Compound; Space group; System; experiment; Theory; Remark; Result
BiLuO4; P21/c; -; -; HSE06+D3; -; formation energy -2.1 eV per atom
CoMn5V4; C2/m; -; -; DFT-r2SCAN; -; net magnetic moment 0.5 μB per atom
As4C16Hf19; P-3m1; -; -; r²SCAN+rVV10; -; net magnetic moment 0.0 μB per atom
O2Si; C2/m; -; -; BEEF-vdW; -; net magnetic moment 0.0 μB per atom
Ge4KNi4Sc16Te16; P2/m; -; -; r²SCAN+rVV10; -; bulk modulus 46 GPa
(1-11)-oriented Br12Hf2SiZr4 surface; P-1; -; -; r²SCAN+rVV10; perhaps lowered by a distortion; surface energy 0.3 J/m²
Mg3Co; P63cm; -; -; DFT-r2SCAN; -; "largest atomic moment 1.75 μB; magnetisation 0.00 T; size of the spin polarisation at Fermi level 0.00 %; lead of parallel spins over the best other order -34 meV per magnetic atom"
KPa2TiP4; R-3m; -; -; the learned potential PET-MAD, at its own relaxed structure and not DFT's; -; "volume in a learned potential, at its own relaxed structure 22.44 Å³ per atom; formation energy in a learned potential, at its own relaxed structures -1.289 eV per atom; energy above rivals in a learned potential, at its own relaxed structures 82 meV per atom"
InLu2Ni2; Cmmm; -; -; DFT-r2SCAN; -; bulk modulus 92 GPa
Co2Al3Te8; P-3m1; -; -; r²SCAN+rVV10; -; exfoliation energy 19.5 meV/Å²
Cu4Si5O12; I-4; -; -; DFT-r2SCAN; -; bulk modulus 24 GPa
AlB2Fe2; I41/amd; -; FeAl0.5B (alloy, Cmmm): saturation moment per atom = 0.476 μB (2 K, SQUID saturation magnetization); DFT-r2SCAN; -; net magnetic moment 0.6 μB per atom
AsCuNiO4; Cmcm; -; -; r²SCAN+U; -; formation energy -1.2 eV per atom
Mg4Cd3Se2S5; I-4m2; (001) surface; -; DFT-r2SCAN; may be polar; surface energy 1.6 J/m²
CLaNTh; P4/nmm; -; -; DFT-r2SCAN; -; bulk modulus 129 GPa
Be17Lu2; R-3m; -; -; DFT-r2SCAN; -; volume 10 Å³ per atom
ordered MgSe0.5S0.5; Pnma; -; -; SCAN; -; volume 25 Å³ per atom
AsCs2P2; Fmmm; -; -; r²SCAN+rVV10; -; "density 3.69 g/cm³; energy above competing phases 14 meV/atom; cohesive energy 2.94 eV/atom"
Cs2GeSb2; Ibam; -; -; DFT-r2SCAN; -; formation energy -0.5 eV per atom
Se9S2; C2; -; -; DFT-HSE06; -; net magnetic moment 0.0 μB per atom
Ba3HgNa2Po2Te2; R-3m; -; -; r²SCAN+rVV10; -; "density 5.89 g/cm³; energy above competing phases 31 meV/atom; cohesive energy 3.43 eV/atom"
monoclinic HfO2; -; -; bulk modulus = 195 GPa (X-ray diffraction under pressure); DFT-r2SCAN; -; bulk modulus 207 GPa
(010)-oriented Ge3MnMoNbZr3 surface; P212121; -; -; DFT-r2SCAN; -; work function 3.7 eV
Ir2Nb3Pt6W; Amm2; -; -; DFT-r2SCAN; -; volume 15 Å³ per atom